[r²SCAN] MoBaO4 (I41/amd): cell volume per atom = 19.1 Å³/atom; vs measured: MoBaO4 (I41/a): volume = 16.67 Å³/atom (298 K, diffraction)